{"compound": "cubic Pd3Gd", "space_group": "Pm-3m", "system": "+0.8% (110) biaxial strain", "method": "DFT-PBEsol", "density ρ [g cm⁻³]": 11.59, "mean NN distance [Å]": 2.861, "shortest Pd–neighbor distance in the first coordination shell [Å]": 2.861, "longest Pd–X distance (X = first-shell neighbor) [Å]": 2.904, "(110) out-of-plane strain [%]": -0.685}
{"compound": "CsCl-type RhY", "method": "DFT (LDA)", "remark": "doubtful", "density of states within about 0.2 eV of the Fermi energy [states/eV per atom]": 0.519, "avg. Fermi velocity v_F [10⁵ m/s]": 4.885}
{"compound": "fluorite-type cobalt disilicide", "space_group": "Fm-3m", "method": "DFT-PBE", "density of states within about 0.2 eV of the Fermi energy [states/eV per atom]": 0.350, "avg. Fermi velocity v_F [10⁵ m/s]": 7.388, "intraband plasma frequency ω_p (isotropic average) [eV]": 6.337, "ρ_0λ averaged over transport directions [10⁻¹⁶ Ω m²]": 9.340, "expt.": "plasma energy = 5.8 eV (optical)"}
{"compound": "Cd2GeSiO6", "space_group": "R3", "system": "+2.4% uniaxial strain along [0001]", "method": "DFT-PBEsol", "V/N [Å3/atom]": 11}
{"compound": "orthorhombic AlGa2In2N5", "space_group": "Imm2", "system": "+2% (001) biaxial strain", "method": "DFT (LDA)", "hole eff. mass (directional harmonic avg.) [mₑ]": 0.270}
{"compound": "trigonal SnSi3Ge4", "space_group": "P3m1", "method": "GFN1-xTB (tight binding)", "density of states within about 0.2 eV of the Fermi energy [states/eV per atom]": 0.089}
{"compound": "trigonal Al2BiLaO6", "space_group": "P-3m1", "method": "HSE06@PBE", "computed band gap [eV]": 3.2}
{"compound": "InScO3", "space_group": "P63/mmc", "system": "+1.5% biaxial strain in the (0001) plane, other dimensions held", "method": "rev-vdW-DF2", "remark": "doubtful", "hole eff. mass (directional harmonic avg.) [mₑ]": 0.654}
{"compound": "In6TeSSe4", "system": "sheet, +0.8% uniaxial strain in its plane, at right angles to a shortest lattice vector", "method": "DFT-PBE", "total energy per atom referenced to zero strain [meV atom⁻¹]": 0.176, "uniaxial stress (tension positive) [N/m]": 0.362}
{"compound": "rhombohedral MoV3O6", "space_group": "R3", "system": "lattice fixed to that of Nb3MoO6", "method": "DFT-PBEsol", "remark": "doubtful", "mean NN distance [Å]": 2.056, "average nearest-neighbor distance at the 6-coordinate V site [Å]": 2.087}
{"compound": "AlNbO4", "space_group": "P-4m2", "method": "SevenNet-l3i5 (machine-learned potential)", "remark": "without LO-TO splitting", "top zone-centre optical mode [1/cm]": 671}
{"compound": "MgCu2O3", "space_group": "Pmmn", "system": "+3% biaxial strain in the (001) plane", "method": "DFT-PBEsol", "cell length a [Å]": 4.142, "b-axis lattice constant [Å]": 9.598, "c [Å]": 3.101, "density ρ [g cm⁻³]": 5.372, "mean NN distance [Å]": 1.931, "shortest O–neighbor distance in the first coordination shell [Å]": 1.884, "expt.": "MgCu2O3 (Pmmn): a = 4, b = 9.35, c = 3.19 Å (diffraction, on the paper's own axes)"}
{"compound": "wurtzite gallium(III) nitride", "space_group": "P63mc", "system": "+3% (11-20) biaxial strain", "method": "Tersoff (force field)", "min. optical phonon freq. at Γ (imag. as negative) [1/cm]": 154.5}
{"compound": "cubic strontium zirconium oxide", "method": "GW (G₀W₀@LDA)", "computed lowest direct band-gap energy E_dir [eV]": 5.461}
{"compound": "rhombohedral AlBiO3", "space_group": "R3c", "system": "-3% (0001) biaxial strain", "method": "DFT-PBEsol", "remark": "doubtful", "total energy per atom referenced to zero strain [meV atom⁻¹]": 27.13}
{"compound": "tetragonal Al4NiCoPt2", "space_group": "P4/mmm", "method": "DFT-PBEsol", "density of states within about 0.2 eV of the Fermi energy [states/eV per atom]": 0.443}
{"compound": "hexagonal ReMoTe4", "space_group": "P-6m2", "method": "rev-vdW-DF2", "density ρ [g cm⁻³]": 8.586, "mean NN distance [Å]": 2.718, "cell length a [Å]": 3.593, "c [Å]": 13.71, "average nearest-neighbor distance at the 3-coordinate Te site [Å]": 2.718}
{"compound": "orthorhombic BeBrCl", "space_group": "Ima2", "system": "+1% [001] uniaxial strain", "method": "GLLB-SC", "electron effective mass m* [mₑ]": 0.53}
{"compound": "hexagonal Si4C3Ge", "space_group": "P63mc", "system": "-3% [0001] uniaxial strain", "method": "DFT-HSE06", "computed lowest direct band-gap energy E_dir [eV]": 0.420}
{"compound": "rhombohedral TaKS3", "space_group": "R3m", "system": "at a pressure of 6 GPa", "method": "DFT-r2SCAN", "cell length a [Å]": 6.715, "c [Å]": 8.300, "density ρ [g cm⁻³]": 4.860, "mean NN distance [Å]": 2.479, "shortest S–neighbor distance in the first coordination shell [Å]": 2.269, "longest S–X distance (X = first-shell neighbor) [Å]": 2.531}
{"compound": "B2NAs", "space_group": "P-4m2", "method": "DFT-PBEsol", "K_0 [GPa]": 206}
{"compound": "tetragonal Al2CuNi", "space_group": "P4/mmm", "system": "-4.5% equibiaxial strain in (110), other strain components zero", "method": "MACE-MPA-0 (machine-learned potential)", "min. optical phonon freq. at Γ (imag. as negative) [1/cm]": 159.8}
{"compound": "rhombohedral FeF3", "space_group": "R-3c", "system": "-1.5% biaxial strain in the (0001) plane", "method": "DFT-PBE", "V/N [Å3/atom]": 14, "expt.": "unstrained FeF3 (R-3c): volume = 12.98 Å³/atom (diffraction)"}
{"compound": "tetragonal NiPtCo6", "space_group": "P4/mmm", "method": "PBE+rVV10L", "density of states within about 0.2 eV of the Fermi energy [states/eV per atom]": 1.130, "spin polarisation near the Fermi level [%]": -71.83, "largest local spin magnetic moment μ_spin [Bohr magnetons]": 1.732}
{"compound": "iron(II) chloride", "system": "two-dimensional (2D) nanosheet", "method": "rVV10", "WF [eV]": 5.8}
{"compound": "hexagonal Zn2MgO3", "space_group": "P63mc", "method": "DFT-PBE", "computed band gap [eV]": 1.4, "expt.": "Zn2MgO3 (alloy, P63mc): band gap = 3.99 eV (film, optical transmission)"}
{"compound": "WSSe", "system": "two-dimensional (2D) nanosheet, strained +1% along both in-plane axes", "method": "DFT-PBE", "total energy per atom referenced to zero strain [meV atom⁻¹]": 2.724, "mean in-plane stress (σ_xx + σ_yy)/2 (negative in compression) [N/m]": 1.529}
{"compound": "rhombohedral TaAsBr", "space_group": "R3m", "system": "at a pressure of 1 GPa", "method": "PBE+D3(BJ)", "V/N [Å3/atom]": 20}
{"compound": "NaCl-type tin(II) selenide", "method": "DFT-PBEsol", "cell length a [Å]": 5.952, "density ρ [g cm⁻³]": 6.228, "mean NN distance [Å]": 2.976, "expt.": "a = 6.02 Å (halite, 298 K); SnSe (orthorhombic, Pnma): density = 6.18 g/cm³"}
{"compound": "trigonal Cd4SSe2Te", "space_group": "P3m1", "method": "DFT-r2SCAN", "V/N [Å3/atom]": 29}
{"compound": "trigonal Al3P2As", "space_group": "P-3m1", "method": "MACE-MPA-0 (machine-learned potential)", "V/N [Å3/atom]": 17}
{"compound": "monoclinic PdPt3GeSi3", "space_group": "Pm", "method": "PET-OMat-S (machine-learned potential)", "V/N [Å3/atom]": 16}